r2SCAN+D3(BJ) predicts that monoclinic C6H7NO3 (space group P21/m) (P = 3 GPa) has a distance from O to its farthest first-shell neighbor of 1.447 angstrom and a volumetric change of -12.83 %.

MACE-MPA-0 (machine-learned potential) gives CsIrS2 (space group R3m) an atomic volume of 23.4 Å³/atom.

PBEsol predicts that tetragonal barium tungsten oxide BaW2O4 (space group I41/amd) has a DOS within ~0.4 eV of E_F of 0.685 states/eV per atom.

HSE06 gives tetragonal barium nickel phosphide Ba2NiP2 (space group I4/mmm) (P = 3 GPa) a net magnetization of 0.40 μB per atom.

SevenNet-l3i5 (machine-learned potential) gives triclinic AlGaZnSe3Te (space group P1) a heat of formation of -0.66 eV/atom.

WC predicts that orthorhombic lithium manganese bismuth oxide LiMnBiO (space group Pmma) has an atomic volume of 16.9 Å³/atom.

PBEsol predicts that monoclinic cesium potassium gold carbide CsK2Au3C6 (space group C2/m) has a heat of formation of 0.29 eV/atom.

r2SCAN+rVV10 predicts that Nb (ε_biax = +1.6% in the (110) plane) has an atomic volume of 18.0 Å³/atom. Experimentally, unstrained Nb (Im-3m) has a volume of 17.98 Å³/atom (diffraction).

PBEsol predicts that monoclinic TlKMg2Cs2Te4 (space group Cm) (shear strain of +3% between the [100] and [010] directions) has a calculated direct band gap of 1.844 eV.

r2SCAN-L predicts that tetragonal Pt-Cu-Al compound Pt5CuAl4 (space group P4/mmm) has a DOS within ~0.2 eV of E_F of 0.260 states/eV per atom.

HSE06 gives orthorhombic Ti4CN (space group Cmmm) (in the Hf4CN lattice) a DOS within ~0.2 eV of E_F of 0.458 states/eV per atom.

rVV10 predicts that C8H6Se2 (space group P21/c) (on the lattice of C8H6S2) has a calculated direct band gap of 2.209 eV.

r²SCAN gives Fe6AlSi (space group P4/mmm) a unit-cell parameter a of 3.613 angstrom, a c of 7.232 angstrom, a density of 6.864 g/cm³ and a ⟨d_NN⟩ of 2.535 angstrom.

HSE06+D3 gives C11H8BrN3O (space group P-1) (at 3 GPa) a calculated bandgap of 2.99 eV.

MACE-MPA-0 (machine-learned potential) gives Zr2PdPtGe2 (space group Pmc21) a heat of formation of -0.96 eV/atom.

optB88-vdW gives Ru5CoNi2 (space group I4/mmm) a net magnetization of 0.21 μB per atom.

PBEsol predicts that orthorhombic AlInPAs (space group Pmm2) has an atomic volume of 24.0 Å³/atom.

PBEsol predicts that monoclinic GaInAu2Se2Te2 (space group C2) has a heat of formation of -0.22 eV/atom.

rev-vdW-DF2 predicts that rhombohedral GaInSTe (space group R3m) has a heat of formation of -0.45 eV/atom.

LDA predicts that cubic cesium vanadium nitride CsVN2 (space group Fd-3m) (+1% strain applied along the [110] axis) has a calculated direct band gap of 0.528 eV.

PET-OMAD-S+D3(BJ) (machine-learned potential) gives monoclinic gold chloride AuCl3 (space group P21/c) (P = 2 GPa) an atomic volume of 21.5 Å³/atom. Experimentally, AuCl3 (P21/c) at ambient pressure has a volume of 26.81 Å³/atom (diffraction).

r²SCAN gives monoclinic ordered Ta0.5Nb0.5Pd3 (space group P21/m) a DOS within ~0.4 eV of E_F of 0.527 states/eV per atom.

LDA predicts that orthorhombic barium gallium germanide Ba3Ga2Ge2 (space group Immm) (ε_biax = +1.2% in the (001) plane) has a calculated bandgap of 0.00 eV.

WC predicts that tetragonal tungsten chromium platinum carbide WCr2PtC (space group P4/mmm) (in the WCr2PtN lattice) has a net magnetization of 0.00 μB per atom.

r2SCAN+rVV10 predicts that monoclinic C6H12N2O4Sn (space group C2/c) has an atomic volume of 9.4 Å³/atom.

HSE06 predicts that MgHg2ZnTe4 (space group P-4m2) (-0.5% uniaxial strain along [001]) has an atomic volume of 33.2 Å³/atom.

HSE06 gives monoclinic lithium scandium indium telluride Li4Sc3InTe8 (space group C2/m) an atomic volume of 25.8 Å³/atom.

r²SCAN predicts that AlCoNiCu (space group Pmmm) has a heat of formation of -0.23 eV/atom.

vdW-DF-cx predicts that Ti6MoAl5 (space group Cmmm) (remark: doubtful: it includes the strain energy of another functional's geometry) has a heat of formation of -0.32 eV/atom.

rev-vdW-DF2 predicts that SbGaS3 (space group R3m) has a harmonic average of the effective mass of holes over crystal directions of 0.556 m_e.

rev-vdW-DF2 gives Ca2Pt2Zn (space group Immm) an atomic volume of 21.1 Å³/atom.

HSE06 predicts that tetragonal Co-Ag-Al compound Co3AgAl4 (space group P4/mmm) (P = 1.5 GPa) (remark: doubtful: the k-mesh, or the interpolation on it, may be too coarse) has a DOS within ~0.2 eV of E_F of 0.268 states/eV per atom.